Computed values

## ordered ScGa2Al0.5In0.5O6 in C2, No. 5, uniaxial strain ε = -1% along [100]
HSE06 results
calculated band gap: 4.5 eV

## intermetallic ScAu2Zn in Fm-3m, No. 225
LDA results
volume: 16 Å³/atom

## intermetallic MoNi7 in P-6m2, No. 187, biaxially strained by -0.5% in the (0001) plane
LDA results
volume: 11 Å³/atom

## BaCaHgP2 in P1, P1 order with 64% unlike pairs
PET-MAD-S 1.6+D3(BJ) (machine-learned potential) results
transverse speed of sound in a polycrystal: 2.071 km/s
elastic Debye temperature: 230.2 K

## intermetallic Ni2Al3 in I4/mmm, No. 139, uniaxial strain ε = +2.4% along [100]
TPSS results
density of states within about 0.2 eV of the Fermi level: 0.263 states/eV per atom

## As3In4N in Pmm2, No. 25, +1.5% equibiaxial strain in (001), other strain components zero
vdW-DF3-opt2 results
density of states within about 0.2 eV of the Fermi level: 0.048 states/eV per atom

## CuZnScSe3 in Cm
r2SCAN results
volume: 24 Å³/atom

## Eu2O2Se in P-3m1, No. 164
mBEEF results
net moment: 2.4 μB/atom

## V4C2InSn in P-6m2
SCAN+rVV10 results
remark: doubtful: it includes the strain energy of another functional's geometry
energy of formation: -0.4 eV/atom

## AuHSe in P-1, No. 2
vdW-DF-C09 results
energy of formation: 0.2 eV/atom

## ordered Hf0.5Ti0.5MoO5 in P-1, No. 2, lattice parameters set to HfZrMo2O10 values
r2SCAN results
mean distance to the nearest neighbour: 1.813 Å
mean distance from the Ti site to its 6 nearest neighbours: 2.010 Å

## BaCF in C2/m
PBEsol results
energy of formation: -1.9 eV/atom

## Ir4Rh4Zn4Al3Ge in P-42m
PET-OMAD-S (machine-learned potential) results
bulk modulus: 209 GPa

## BeZnTe2 in Pm, Pm order with 58% unlike pairs
MACE-MPA-0 (machine-learned potential) results
transverse speed of sound in a polycrystal: 2.276 km/s
elastic Debye temperature: 254.0 K

## GeMgO3 in P21/m, No. 11, uniaxial strain ε = +1.5% along [010]
rev-vdW-DF2 results
volume: 12 Å³/atom
lab value: unstrained GeMgO3 (C2/c): volume 10.88 Å³/atom (293 K, diffraction)

## Al8Ga4La2NiPt in I4/mmm, No. 139
vdW-DF3-opt1 results
volume: 18 Å³/atom